Calculated properties

When a cadmium substitutional on copper in a sheet of CuC$_4$N$_2$H$_4$Cl$_2$ (1 out of 4) is calculated with HSE06 hybrid DFT, the calculated widest gap near the Fermi level is 3.011 eV and the calculated gap between filled and empty levels is 3.011 eV.
We ran vdW-DF2 on YBiV$_2$O$_8$ [I$\bar{4}$m2] and found that its calculated widest gap near the Fermi level is 2.865 eV and its calculated gap between filled and empty levels is 2.865 eV. As measured, Bi0.5Y0.5VO4 (alloy, I41/amd) has a band gap of 2.7 eV (diffuse reflectance onset).
When a gold substitutional on vanadium in tetragonal LaVO$_4$ [I4$_1$/amd] (1 out of 6) is calculated with HSE06 hybrid DFT, the calculated widest gap near the Fermi level is 1.560 eV, the calculated gap between filled and empty levels is 1.560 eV, the net spin moment of the cell is 2 μB and the largest spin moment on one atom is 0.391 μB. In the lab, undoped LaVO4 (monoclinic monazite, P21/c) shows a band gap of 3.4 eV (powder, 300 K, diffuse reflectance).
When Be$_2$Zn$_3$S$_3$Se$_2$ [R3m] is calculated with DD-r2SCANH, the calculated widest gap near the Fermi level is 3.755 eV and the calculated gap between filled and empty levels is 3.755 eV.
When As substituting for S (site 1 of 2) in Zn3S2Te [Cc] (1 in 12) is calculated with HSE06 hybrid DFT, the calculated widest gap near the Fermi level is 1.845 eV, the net spin moment of the cell is 1 μB and the largest spin moment on one atom is 0.248 μB.
When half-Heusler TiPtGe is calculated with HSE06 hybrid DFT, the calculated widest gap near the Fermi level is 1.640 eV and the calculated gap between filled and empty levels is 1.640 eV.
We ran HSE06 hybrid DFT on neutral hydrogen at an interstitial site in YInSe$_2$ [R$\bar{3}$m] (28 atoms per supercell) and found that its calculated widest gap near the Fermi level is 1.180 eV and its calculated gap between filled and empty levels is 0.000 eV.
We ran HSE06+D3(BJ) on a strontium substitutional on rubidium in RbNbOBr$_4$ [C2] (1 out of 4) and found that its calculated widest gap near the Fermi level is 1.955 eV, its calculated gap between filled and empty levels is 0.034 eV, its net spin moment of the cell is 1 μB and its largest spin moment on one atom is 0.226 μB.